formula & symmetry & system & functional & remark & result & observed \\
\hline
C2H7NS & Cc & at 1.5 GPa & r²SCAN+D3(BJ) & - & volume per atom 8.6 A^3/atom & C2H7NS (Cc) at ambient pressure: volume = 9.54 Å³/atom (193 K, diffraction) \\
ordered Ba0.75Ca0.25Te & P4/mmm & - & PET-OMat-S (machine-learned potential) & without LO-TO splitting & highest-frequency Γ mode without LO–TO splitting 148 cm⁻¹ & - \\
intermetallic Y4Ni4Ga & C2/m & - & r2SCAN meta-GGA & - & Debye characteristic temperature from elastic data 242.1 K & - \\
GeSSe & I212121 & - & PET-OMAD-S (machine-learned potential) & - & Voigt–Reuss–Hill shear modulus 13.20 GPa; VRH-averaged elastic modulus E 32.03 GPa; ν_VRH 0.213; longitudinal wave speed c_L in a polycrystal 2.978 km/s; aggregate shear-wave velocity V_S 1.797 km/s; Debye characteristic temperature from elastic data 202.6 K & - \\
strontium lead chloride (SrPbCl6) & R-3m & - & r²SCAN+D3(BJ) & doubtful & unit-cell parameter a 11.26 Å & - \\
Al4CdSbAs3Se & Pm & biaxially strained by +1.5% in the (100) plane & PBE0-1/3 & - & calculated lowest direct band-gap energy E_dir 2.722 eV & - \\
CrSCl & P3m1 & at 2 GPa & rev-vdW-DF2 & - & volume per atom 18.3 A^3/atom & - \\
strontium aluminum oxide (SrAl2O4) & Ama2 & - & HSE06 hybrid DFT & - & conduction-band effective mass 0.44 m0 & - \\
Ti2NbCo8Al & Fmmm & - & r²SCAN+rVV10 & - & calculated bandgap energy 0.00 eV & - \\
NbRe & Cmmm & - & vdW-DF-cx & - & near-Fermi-level density of states (DOS, window half-width ≈ 0.2 eV) 0.586 states/eV per atom; average electron speed at the Fermi level 7.131 10⁵ m/s & - \\
Sn3Ta2S6Se4 & P3m1 & pressurized to 1.5 GPa & rev-vdW-DF2 & - & volume per atom 21.7 A^3/atom & - \\
intermetallic TiNi4 & R-3m & - & HSE06 hybrid DFT & doubtful: the cell isn't fully relaxed & volume per atom 12.4 A^3/atom & - \\
coesite (SiO2) & C2/c & - & HSE06 hybrid DFT & - & unit-cell parameter a 7.192 Å; length of lattice vector b 12.43 Å; unit-cell edge length c 7.178 Å; mass per unit volume 2.871 g cm⁻³; average nearest-neighbor distance 1.611 Å; angle β between the conventional lattice vectors a and c 119.9 degrees & a = 7.143, c = 12.36 Å (coesite, 296 K, monoclinic setting with gamma = 120 deg, X-ray diffraction, on the paper's own axes), density = 2270 kg/m³, or 2.27 g/cm³ (α tridymite) \\
strontium lanthanum manganese oxide (Sr2LaMn2O7) & I4mm & (110)-layered antiferromagnetic order & DFT (PBEsol) & - & near-Fermi-level density of states (DOS, window half-width ≈ 0.4 eV) 0.152 states/eV per atom; highest spin magnetic moment among all atomic sites 2.992 Bohr magnetons; energy referenced to the solution from a ferromagnetic initial guess 37.46 meV per Mn atom & Sr2LaMn2O7 (bilayer Ruddlesden-Popper, tetragonal, type-A AFM, I4/mmm): ordered moment = 2.63 μB (for Mn, 20 K, single crystal neutron diffraction) \\
CH3Cl3Sn & Pnma & - & rVV10 & - & calculated lowest direct band-gap energy E_dir 3.255 eV & - \\
Cu2BaSiSe4 & I222 & uniaxially strained by +1.6% along [100] & SevenNet-0 (machine-learned potential) & - & energy difference ΔE with respect to the unstrained lattice 1.052 meV atom⁻¹; σ (uniaxial, tension positive) 0.842 GPa & - \\
intermetallic Ag2AuAl & P4/mmm & - & r2SCAN meta-GGA & - & bulk modulus 118 GPa & - \\
In7N2PAs4 & Imm2 & - & GFN1-xTB (tight binding) & - & volume per atom 23.9 A^3/atom & - \\
Ga2STe2 & Imm2 & biaxially strained by +1.5% in the (100) plane & TASK & - & calculated bandgap energy 2.52 eV & - \\
intermetallic Co4CuAl3 & R-3m & - & DFT (PBEsol) & - & calculated bandgap energy 0.00 eV & - \\
ordered Mg0.5Hg0.5Te & Aem2 & - & DFT-LDA & - & relative energy E_rel (reference: I-42d ordering) -2.081 meV atom⁻¹ & - \\
NiRbO6I & P312 & pressurized to 4.5 GPa & HSE06+BSE & - & median ħω of optical transitions 5.319 eV & - \\
intermetallic Ni3Li3Ga2 & Pmmm & - & DFT (PBEsol) & without LO-TO splitting & highest-frequency Γ mode without LO–TO splitting 496 cm⁻¹ & - \\
indium gallium aluminum phosphide (InGa2Al2P5) & Imm2 & - & GFN1-xTB (tight binding) & - & volume per atom 22.6 A^3/atom & - \\
Zn2PbTe4 & I-42m & on the lattice of Zn2GeTe4 & DFT (PBEsol) & - & near-Fermi-level density of states (DOS, window half-width ≈ 0.2 eV) 0.347 states/eV per atom & - \\
ordered MnS0.25Se0.75 & Amm2 & in the Zn4SSe3 lattice & r2SCAN meta-GGA & - & near-Fermi-level density of states (DOS, window half-width ≈ 0.2 eV) 0.183 states/eV per atom; spin polarization near E_F -53.73 %; highest spin magnetic moment among all atomic sites 4.429 Bohr magnetons & - \\
Ni2CoIn2 & P3m1 & - & r2SCAN meta-GGA & - & magnetization M 0.38 μB/atom & - \\
intermetallic Mg6ZnGa2 & P-62m & - & SevenNet-l3i5 (machine-learned potential) & - & volume per atom 20.0 A^3/atom & - \\
SnPTe3 & Pm & Pm chemical order, 50% hetero-pairs & r2SCAN meta-GGA & - & volume per atom 31.5 A^3/atom & - \\
intermetallic RuGa2Al6 & P-62m & - & DFT (PBEsol) & - & calculated bandgap energy 0.00 eV & - \\
In6P3AsSb2 & P3m1 & - & r2SCAN meta-GGA & - & unit-cell parameter a 4.350 Å; unit-cell edge length c 21.41 Å; mass per unit volume 5.207 g cm⁻³; average nearest-neighbor distance 2.614 Å; shortest P–neighbor distance in the first coordination shell 2.549 Å; distance from phosphorus to the furthest atom in its first coordination sphere 2.627 Å & - \\
intermetallic Ta7Ni & Im-3m & biaxially strained by +1.5% in the (110) plane & HSE06 hybrid DFT & - & volume per atom 17.3 A^3/atom & - \\